ordered Mg0.125Zn0.875Te (No. 6), +2.4% uniaxial strain along [100] by HSE06@PBE -> calculated direct gap Eg,dir 2.121 eV
V2SSe2 (No. 164) by rSCAN -> magnetization M 0.8 μ_B/atom
ordered Ga0.375Al0.625As (No. 156), P3m1 order with 38% unlike pairs by GFN1-xTB (tight binding) -> mean atomic volume 23 Å^3/atom
ScSbO4 (No. 82) by GGA-PBEsol -> static dielectric constant ε0 5
NiSi (nickel silicide) (No. 194), started as NiAs type by BLYP -> DOS near EF (about ±0.2 eV) 0.473 states/eV per atom, average Fermi velocity 6.788 10⁵ m/s, Voigt–Reuss–Hill shear modulus 46.09 GPa, Young's modulus (Voigt–Reuss–Hill average) 125.1 GPa, total energy with respect to the P213 structure -120.3 meV per atom, Voigt-Reuss-Hill Poisson ratio ν_VRH 0.357 [measured: NiSi (Pnma): Young's modulus = 132 GPa (average for polycrystalline thin film)]
Ba2SrTi3O9 (Amm2), -2.25% uniaxial strain along [100], other dimensions held by r²SCAN -> calculated direct gap Eg,dir 2.827 eV
HfS3, sheet, +1.6% biaxial strain in its plane by GGA-PBE -> calculated electronic band gap 1.3 eV
W3MoS8 (Imm2), -4.5% uniaxial strain along [100], other dimensions held by PBE+D3(BJ) -> strain energy 31.33 meV per atom, axial stress under uniaxial loading (tensile positive) -13.44 GPa
hexagonal La2O3 (P-3m1), -1.6% biaxial strain in the (0001) plane by GGA-PBEsol -> electron band mass 1.27 m_0
AgScF4 (silver scandium fluoride) (No. 166) by DFT-LDA -> mean atomic volume 12 Å^3/atom
ordered Hf0.25Ti0.75Si0.75Ge0.25 (No. 6) by optB88-vdW (remark: doubtful: it includes the strain energy of another functional's geometry) -> heat of formation -0.7 eV per atom
HfSSe (No. 6), -0.5% biaxial strain in the (001) plane by PBE+D3(BJ) -> longest Se bond length in the first coordination shell 2.669 Å, strain perpendicular to the (001) plane 0.197 %
Sr2MnPt2O7 (P-421m) by PBE+U -> magnetization M 0.3 μ_B/atom
PtGe (F-43m) by GGA-PBEsol -> calculated density 10.41 g/cm^3, nearest-neighbor distance averaged over all atoms 2.403 Å, lattice constant a 5.549 Å, average Pt-site bond length (4 nearest neighbors) 2.403 Å
ordered Hf0.25Zr0.75O2 (No. 115), -1.5% biaxial strain in the (001) plane by GGA-PBEsol -> strain energy 9.679 meV per atom, ⟨σ∥⟩ (tension positive) -9.138 GPa
PbSnO3 (Pm-3m), at 5 GPa by r²SCAN (remark: doubtful) -> harmonic average of the effective mass of holes over crystal directions 1.370 m_0
ordered Sn0.25Si0.25Ge0.5 (No. 115), +1.5% biaxial strain in the (100) plane, other dimensions held by SevenNet-l3i5 (machine-learned potential) -> strain energy 4.985 meV per atom, ⟨σ∥⟩ (tension positive) 2.044 GPa
Li6NiCl8 (lithium nickel chloride) (No. 225) by GGA-PBE -> magnetization M 0.1 μ_B/atom
SnSi2Ge3 (No. 156), +1% uniaxial strain along [0001] by GGA-PBEsol -> DOS near EF (about ±0.2 eV) 0.067 states/eV per atom, strain energy 0.997 meV per atom, axial stress under uniaxial loading (tensile positive) 1.287 GPa
Hf3Si3N8 (No. 146), +1% uniaxial strain along [1-100] by CHGNet 0.3.0 (machine-learned potential) -> strain energy 0.712 meV per atom, axial stress under uniaxial loading (tensile positive) 1.608 GPa
AlGa2P2Sb (No. 44), -2.25% biaxial strain in the (001) plane by GGA-PBE (remark: doubtful) -> harmonic average of the effective mass of holes over crystal directions 0.172 m_0
SnZn2O3 (tin zinc oxide) (No. 8) by RPBE -> electron band mass 0.44 m_0
NbScP2I2 (No. 6) by PBE+D3(BJ) -> heat of formation -0.7 eV per atom
orthorhombic SrSnO3 (Pnma) by rigid-ion Morse (force field) -> mean atomic volume 13 Å^3/atom [measured: volume = 13.13 Å³/atom (diffraction)]
TiSiC2 (P3m1) by GGA-PBEsol -> harmonic average of the effective mass of holes over crystal directions 0.585 m_0
ZnSiSb2 (No. 160) by revPBE -> DOS near EF (about ±0.2 eV) 0.215 states/eV per atom, average Fermi velocity 4.420 10⁵ m/s
NiC2N2S2, sheet by DFT-LDA -> largest atomic spin magnetic moment 0.956 μB
ordered In0.5Al0.5P0.5Sb0.5 (No. 25), -1% uniaxial strain along [001] by GGA-PBEsol (remark: without LO-TO splitting) -> highest-frequency Γ mode without LO–TO splitting 367 cm-1
MoSeTe, sheet, +2.4% biaxial strain in its plane by HSE06@PBE (remark: doubtful) -> E_vac − E_CBM 4.0 eV
CsW2N6 (cesium tungsten nitride) (No. 227) by GGA-PBE -> mean atomic volume 17 Å^3/atom
ordered Mg0.5Cd0.5Te (No. 156), at 4 GPa by GGA-PBEsol -> frequency of the lowest Γ-point optical mode (negative values denote imaginary frequencies) 20.14 cm-1, relative permittivity εr (electronic contribution, averaged over directions) 6.874, directionally averaged long-wavelength refractive index 2.622
Ti5C2N3 (No. 166), on the lattice of Hf5C2N3 by GGA-PBE -> DOS near EF (about ±0.2 eV) 0.447 states/eV per atom